{"compound": "SrZnS2O8", "space_group": "P-3m1", "method": "MACE-MPA-0 (machine-learned potential)", "lowest zone-center optical phonon frequency (negative if imaginary) [cm-1]": -86.00}
{"compound": "chalcopyrite silver indium disulfide", "system": "+1% [100] uniaxial strain", "method": "DFT (r2SCAN)", "lowest zone-center optical phonon frequency (negative if imaginary) [cm-1]": 31.10}
{"compound": "Mg2CdTeSe2", "space_group": "P21", "method": "WC", "V/N [Å³ per atom]": 29.4}
{"compound": "hexagonal lanthanum sesquioxide", "system": "+3% [11-20] uniaxial strain", "method": "hybrid DFT (HSE06)", "calculated smallest direct gap [eV]": 5.449, "expt.": "La2O3 (C-form, Ia-3): optical gap 5.6 eV (film, onset of strong absorption, UV absorption edge)"}
{"compound": "Pb3Hg2SSe4", "space_group": "R3m", "system": "in the unit cell of Cd3Hg2SSe4", "method": "HISS", "calculated bandgap [eV]": 0.52}
{"compound": "AgGa3", "space_group": "P4/mmm", "method": "PET-OMat-S (machine-learned potential)", "formation energy [eV atom⁻¹]": 0.02}
{"compound": "tetrabromogermane", "space_group": "I-42m", "method": "r2SCAN+D3(BJ)", "lowest zone-center optical phonon frequency (negative if imaginary) [cm-1]": 38.72}
{"compound": "ordered Ba0.75Ca0.25", "space_group": "P4/mmm", "system": "in the unit cell of Ba3Sr", "method": "r2SCAN-L", "remark": "doubtful: the average over energy may be far from the value at the Fermi level itself, and can even change the other way", "density of electronic states g(E) within roughly 0.2 eV on either side of the Fermi level [states/eV per atom]": 1.676}
{"compound": "Cs3TlF4", "space_group": "R3m", "system": "(0001) in-plane biaxial strain of +2%", "method": "DFT (r2SCAN)", "V/N [Å³ per atom]": 26.8}
{"compound": "InGa3PSb3", "space_group": "Pmm2", "method": "DFT (PBEsol)", "remark": "without LO-TO splitting", "highest optical phonon frequency at Γ [cm-1]": 302}
{"compound": "InGaBP3", "space_group": "P3m1", "system": "+1% biaxial strain in (0001), no Poisson relaxation", "method": "hybrid DFT (HSE06)", "average nearest-neighbor distance ⟨d_NN⟩ [Å]": 2.214, "d_min(In–first shell) [Å]": 2.447, "longest center-to-vertex distance in the In coordination polyhedron [Å]": 2.522}
{"compound": "ordered MgSe0.5S1.5", "space_group": "Pm", "method": "hybrid DFT (HSE06)", "V/N [Å³ per atom]": 21.6}
{"compound": "Ta2Sn", "space_group": "I4/mmm", "method": "r2SCAN+SOC", "density of electronic states g(E) within roughly 0.2 eV on either side of the Fermi level [states/eV per atom]": 0.390, "Fermi-surface average of v_F [10⁵ m/s]": 5.101}
{"compound": "ZrRu6P4", "space_group": "P-6m2", "method": "hybrid DFT (HSE06)", "remark": "doubtful: it includes the strain energy of another functional's geometry", "formation energy [eV atom⁻¹]": -0.94}
{"compound": "RbSnAlF6", "space_group": "P1", "method": "PET-MAD-S 1.6+D3(BJ) (machine-learned potential)", "remark": "doubtful", "V/N [Å³ per atom]": 15.1}
{"compound": "ordered HgS0.25Se0.75", "space_group": "R-3m", "method": "hybrid DFT (HSE06)", "V/N [Å³ per atom]": 22.9}
{"compound": "VWGe2Si2", "space_group": "C2/m", "method": "r2SCAN+D3(BJ)+SOC", "density of electronic states g(E) within roughly 0.2 eV on either side of the Fermi level [states/eV per atom]": 0.325}
{"compound": "In2GaAlP4", "space_group": "P3m1", "method": "DFT (PBEsol)", "V/N [Å³ per atom]": 22.8}
{"compound": "Ti4ZrMo3C4", "space_group": "R3m", "method": "DFT (PBEsol)", "V/N [Å³ per atom]": 13.0}
{"compound": "La2AgAl7", "space_group": "P4mm", "method": "DFT (PBEsol)", "lowest zone-center optical phonon frequency (negative if imaginary) [cm-1]": 65.45, "phonon resistivity ρ_ph perpendicular to c at room temperature [μΩ-cm]": 34.82, "e-ph resistivity at room temperature (I ∥ c) [μΩ-cm]": 50.78, "electron-phonon interaction constant lambda": 0.219, "300 K electron mean free path [nm]": 9.816}
{"compound": "HfRe3S6Te2", "space_group": "P3m1", "method": "HSE06+D3(BJ)", "calculated bandgap [eV]": 0.00}
{"compound": "CoPt8", "space_group": "I4/mmm", "system": "at a pressure of 10 GPa", "method": "PBEsol+DMFT", "largest screened d-shell local moment in the paramagnetic phase [μB]": 1.732, "maximum instantaneous local moment of a d shell [μB]": 1.971}
{"compound": "HgCd4SSe4", "space_group": "Imm2", "method": "PET-OMAD-S (machine-learned potential)", "Voigt–Reuss–Hill shear modulus [GPa]": 14.62, "Young's modulus (Voigt–Reuss–Hill average) [GPa]": 40.15, "Hill-averaged Poisson ratio": 0.373, "polycrystalline longitudinal sound velocity [km/s]": 3.463, "speed of sound (shear waves, polycrystal) [km/s]": 1.559, "Debye temperature derived from elastic moduli [K]": 173.3}
{"compound": "NbVIr2", "space_group": "P4/mmm", "method": "SCAN", "V/N [Å³ per atom]": 14.4}
{"compound": "BeCu2SiS4", "space_group": "I-42m", "system": "(100) in-plane biaxial strain of +1%", "method": "r2SCAN+D4", "static dielectric constant": 8.6}
{"compound": "Al4HfZrN4", "space_group": "P2/m", "method": "PET-OMat-S (machine-learned potential)", "remark": "doubtful: it includes the strain energy of another functional's geometry", "formation energy [eV atom⁻¹]": -1.01}
{"compound": "MnCo2Sn", "space_group": "Fm-3m", "method": "DFT-LDA", "V/N [Å³ per atom]": 12.5, "expt.": "volume 13.57 Å³/atom (diffraction)"}
{"compound": "Pb3CdSTe3", "space_group": "R3m", "method": "DFT (PBEsol)", "bulk modulus K [GPa]": 51}
{"compound": "HfS2", "space_group": "R-3m", "system": "at 1.5 GPa", "method": "rev-vdW-DF2", "lowest zone-center optical phonon frequency (negative if imaginary) [cm-1]": 146.0}
{"compound": "Ca2SeS2", "space_group": "C2/m", "method": "PET-MAD-S 1.6 (machine-learned potential)", "formation energy [eV atom⁻¹]": -1.77}
{"compound": "ordered NbGe0.5Sn0.5", "space_group": "R-3m", "system": "in the unit cell of Pb2GeSn", "method": "hybrid DFT (HSE06)", "calculated bandgap [eV]": 0.00}
{"compound": "Ga5Sb3N6As2", "space_group": "P3m1", "method": "hybrid DFT (HSE06)", "remark": "doubtful: it includes the strain energy of another functional's geometry", "formation energy [eV atom⁻¹]": 0.12}